* Mg2ScPd2 [P-3m1]: PET-OMAD-S (machine-learned potential) lowest optical phonon at the zone centre (negative if imaginary) 118.7 cm⁻¹
* Ni4ZnO8 [R-3m], Ir substituting for Ni (site 1 of 2), 1 in 8: r2SCAN-L (remark: not the ground state; doubtful) net spin moment of the cell 2.97 μB, largest spin moment on one atom 1.549 μB
* GaAsO4 [C2221], (110) surface, 10.0 Å film: PBEsol electron affinity 5.07 eV
* BaAu$_4$In$_6$ [No. 187], neutral Au-on-In antisite defect (11-fold site), 33-atom cell: SOGGA density of states within about 0.4 eV of the Fermi level 0.372 states/eV per atom
* CaF2 [Pnma], neutral H interstitial, 24-atom cell, Ca-rich: PET-OMat-S (machine-learned potential) formation energy 3.22 eV
* (10$\bar{1}$0) Mg$_4$NiAu$_2$ surface [No. 166], 6.4 Å film: HSEsol density of states within about 0.2 eV of the Fermi level 0.341 states/eV per atom
* L21 ZrAu$_2$In, Pt at the Au position, 1 in 16: AM05 (remark: doubtful: it includes the strain energy of another functional's geometry) substitution energy -0.81 eV
* (10$\bar{1}$0) MgScGa surface [No. 194], 12.3 Å film: optB88-vdW (remark: doubtful) density of states within about 0.2 eV of the Fermi level 0.840 states/eV per atom
* (100) BaTeSe surface [No. 44], 8.7 Å film: MS-B86bl density of states within about 0.2 eV of the Fermi level 0.212 states/eV per atom
* (110) TiTaMoAl surface [No. 99], 6.9 Å film: rev-vdW-DF2 density of states within about 0.2 eV of the Fermi level 1.037 states/eV per atom
* ScPt2In, (110) film, about 7 Å thick, with Cd for the outermost In: HSE06 (remark: doubtful) work function 4.53 eV
* (001) PdNi$_2$B surface [No. 63], 10.0 Å film: HSE06 calculated band gap 0.00 eV
* MgBeCdSe$_3$ [No. 9]: TPSSh (remark: doubtful: it includes the strain energy of another functional's geometry) energy of mixing from Be2CdSe3 and Mg2CdSe3 in the Cc structure 9.367 meV/atom
* Co$_3$Si [No. 194], Ni at the Co position, 1 in 18: PBEsol density of states within about 0.4 eV of the Fermi level 1.334 states/eV per atom
* magnesium aluminum oxide spinel, Bi at the Mg position, 1 in 8: r2SCAN substitution energy 9.50 eV
* LaIrGe2Si [I4mm], neutral Ir-on-La antisite, 25-atom cell: r2SCAN mean outward shift of the defect site's first shell of neighbours -0.020 Å, largest shift of a host atom 0.155 Å
* corundum-type gallium(III) oxide, Hg at the Ga position, 1 in 16: r2SCAN+rVV10 net spin moment of the cell 1 μB, largest spin moment on one atom 0.190 μB
* cubic perovskite thallium manganese chloride [No. 221], neutral interstitial Li, 30-atom cell: HSE06 calculated widest gap near the Fermi level 3.872 eV, calculated gap between filled and empty levels 0.499 eV, net spin moment of the cell 1 μB, largest spin moment on one atom 4.556 μB
* BaSrW2O8 [I-4m2], (100) surface, 11.8 Å film: HSE06 surface energy 0.27 J/m2
* InAs [P42/mnm], (001) surface, 8.6 Å film: r2SCAN electron affinity 4.27 eV; vs experiment: InAs (F-43m): electron affinity 4.9 eV
* Mo$_2$Ir$_3$B$_5$ [No. 44], neutral interstitial C, 50-atom cell: r2SCAN density of states within about 0.4 eV of the Fermi level 0.383 states/eV per atom
* Hf$_3$Nb$_4$C$_2$N$_5$ [No. 8], neutral missing N atom (site 3 of 5), 42-atom cell, from the pure elements: PET-MAD-S 1.6 (machine-learned potential) formation energy 3.04 eV
* NaLiMnBr$_4$ [No. 82]: HSE06 mean electron effective mass 0.40 m_e
* Pb3CdSSe3 [Cm]: HISS (remark: doubtful) mean electron effective mass 0.23 m_e
* Sc$_2$BiTe [No. 160], neutral Bi-on-Sc antisite defect (site 2 of 2), 28-atom cell, from the pure elements: r2SCAN formation energy 3.32 eV
* (11$\bar{2}$0) RuRh$_2$ surface [No. 164], 6.7 Å film: r2SCAN mean distance to the nearest neighbour 2.554 Å, distance between the film's outermost nuclei 5.153 Å, shortest distance between two atoms 2.506 Å
* ScAgSe2 [R3m], Te substituting for Se (6-fold site), 1 in 14: PET-MAD-S 1.6 (machine-learned potential) substitution energy 0.65 eV
* Ti3Ge [Cmcm]: r2SCAN+SOC (remark: doubtful: it includes the strain energy of another functional's geometry) formation energy -0.47 eV/atom
* W2O3I4 [C2/m], sheet, 1 layer: rVV10 formation energy -1.30 eV/atom
* KMgSbBr$_5$Cl [No. 1]: PET-OMat-S (machine-learned potential) bulk modulus 13 GPa
* (110) FeCo$_4$Pt$_5$ surface [No. 47], 4.3 Å film: PBEsol surface energy 2.04 J/m2
* ScFe$_4$Al$_8$ [No. 139]: HSE06 density of states within about 0.4 eV of the Fermi level 0.336 states/eV per atom, spin polarisation near the Fermi level -26.83 %, largest spin moment on one atom 2.488 μB; vs experiment: ordered moment 1.23 μB (single crystal, for Fe, 8 K, single-crystal neutron diffraction)